DFT results

Q: What does r²SCAN give for a tungsten dopant on a molybdenum site (W_Mo) in V5MoFe2 (I4/mmm) (1 in every 4 substituted)?
A: The unit-cell edge length a is 5.868 Å, the lattice parameter c is 5.851 Å, the average of the 8 shortest interatomic distances from the doping site is 2.547 Å and the volumetric strain based on volume per atom is 0.154 %.

Task: estimate the r²SCAN result for the Mg4Zn3(10-11) surface (P6_3/m) (7.7 Å thin film).
Answer: density of states within about 0.2 eV of the Fermi energy 0.318 states/eV per atom

Q: What does GGA-PBEsol give for an oxygen dopant on a chlorine site (O_Cl) in cubic perovskite TlMnCl3 (1 in every 18 substituted)?
A: The total magnetic moment per cell is 1 μ_B and the maximum local spin moment is 4.227 μ_B.

Q: What does HISS give for the (100) surface of In2Al3P2As3 (C2) (4.5 Å film)?
A: The conduction band minimum below the vacuum level is 4.55 eV.

Q: What does HSE give for the Ba4AsBr5(100) surface (Immm) (9.7 Å thin film)?
A: The calculated E_g (direct) is 1.692 eV.

Q: What does GGA-PBEsol give for a sulfur dopant on a bromine site (S_Br) in EuBrI (Pnma) (1 in every 8 substituted)?
A: The total magnetic moment per cell is 55 μ_B and the maximum local spin moment is 6.843 μ_B.

Q: What does HSE give for the MgNi4P2(11-20) surface (R-3m) (7.5 Å thin film)?
A: The calculated E_gap is 0.00 eV.

Q: What does r²SCAN+D3(BJ)+SOC give for the CdHg2S3(010) surface (Cc) (6.2 Å thin film) (remark: doubtful: it includes the strain energy of another functional's geometry)?
A: The surface energy σ is 0.49 J m⁻².

Q: What does MVS give for a neutral aluminum vacancy (V_Al) in Zr8Al2C3N3 (P-3m1) (supercell of 48 atoms)?
A: The density of states within about 0.4 eV of the Fermi energy is 0.321 states/eV per atom.

Q: What does r²SCAN+D4 give for the AgCd2GaSe4(010) surface (Cm) (10.4 Å thin film)?
A: The valence band maximum below the vacuum level is 5.62 eV.

Task: estimate the HSEsol result for orthorhombic AgInS2.
Answer: calculated E_g (direct) 1.558 eV
When it is measured, the band gap is 1.94 eV (powder, diffuse reflectance).

Q: What does r²SCAN give for a gold dopant on an iridium site (Au_Ir) (4-fold site) in La3Ir4P4 (Immm) (1 in every 12 substituted)?
A: The substitutional energy is 1.59 eV.

Q: What does optB88-vdW give for the KAuBr3(100) surface (C2/m) (16.2 Å thin film)?
A: The valence band maximum below the vacuum level is 5.75 eV.

Task: estimate the r²SCAN+SOC result for the Rh8Ni(001) surface (I4/mmm) (5.6 Å thin film).
Answer: vacuum work function 4.93 eV

Q: What does EAM (force field) give for Fe3Ni2 (Pmna)?
A: The atomic volume is 11.7 Å3/atom.

Task: estimate the optB88-vdW result for a vanadium dopant on a tantalum site in TaSnPtS6 (P1) (1 in every 4 substituted) (remark: doubtful: the cells may differ in a second way, such as a distortion that only some of them made, so their differences needn't come from the stated change).
Answer: density of states within about 0.4 eV of the Fermi energy 0.258 states/eV per atom

Task: estimate the r²SCAN+rVV10 result for NiAlGe (F-43m).
Answer: ΔE_f -0.42 eV per atom

Q: What does vdW-DF2 give for La2ZrTiSi2 (P-4m2) (remark: doubtful: it includes the strain energy of another functional's geometry)?
A: The enthalpy of mixing ΔH_mix from the P4/nmm end members LaZrSi and LaTiSi is 5.548 meV per atom.

Task: estimate the OFR2 result for a neutral platinum-on-palladium antisite defect (Pt_Pd) in PtPdAl (Pnma) (supercell of 24 atoms).
Answer: density of states within about 0.4 eV of the Fermi energy 0.340 states/eV per atom

Task: estimate the SevenNet-l3i5 (machine-learned potential) result for TiIrSi (Pnma).
Answer: ΔE_f -1.02 eV per atom

Q: What does GGA-PBEsol give for the LiYbPb(11-20) surface (P-6m2) (9.7 Å thin film) (remark: doubtful)?
A: The density of states within about 0.2 eV of the Fermi energy is 4.311 states/eV per atom.

Task: estimate the MACE-MPA-0 (machine-learned potential) result for HfTi3Ni2Si4 (Amm2).
Answer: v_t (polycrystal) 3.666 km/s and Debye temperature (elastic) 500.9 K

Q: What does GGA-PBEsol give for Ni2AgAl3 (P4/mmm)?
A: The compression modulus is 144 GPa.

Q: What does BEEF-vdW give for the BaPtGe3(100) surface (I4mm) (9.1 Å thin film)?
A: The vacuum work function is 3.91 eV.

Task: estimate the r²SCAN+D3(BJ) result for Bi substituting for V (site 1 of 3) in V5S8 (C2/m) (1 in 10).
Answer: total magnetic moment per cell 16 μ_B and maximum local spin moment 2.003 μ_B

Task: estimate the GGA-PBEsol result for the Zr6GaBi2(10-10) surface (P-62m) (19.9 Å thin film).
Answer: calculated E_gap 0.00 eV

Q: What does rev-vdW-DF2 give for a carbon dopant on a boron site (C_B) in Sc3TlB (R-3m) (1 in every 7 substituted) (remark: doubtful: it includes the strain energy of another functional's geometry)?
A: The substitutional energy is -1.52 eV.

Q: What does PET-OMat-S (machine-learned potential) give for TaWMo4RuIr (Pmm2)?
A: The atomic volume is 15.8 Å3/atom.

Task: estimate the PET-MAD-S 1.6 (machine-learned potential) result for WPd9Zn2 (P4/mmm).
Answer: ΔE_f -0.28 eV per atom

Task: estimate the HSE result for the Ti2Te3(100) surface (C2/m) (12.0 Å thin film) (remark: doubtful).
Answer: conduction band minimum below the vacuum level 4.22 eV

Task: estimate the r²SCAN result for Ge substituting for Pd in Pd (Fm-3m) (1 in 27).
Answer: unit-cell edge length a 3.904 Å, average of the 12 shortest interatomic distances from the doping site 2.735 Å and volumetric strain based on volume per atom -0.206 %

Q: What does r²SCAN+D4 give for a neutral gallium-on-tellurium antisite defect (Ga_Te) in In2Ga2S3Te (P3m1) (32 atoms per supercell, pure elements as reference)?
A: The defect formation enthalpy ΔH_f is 2.20 eV.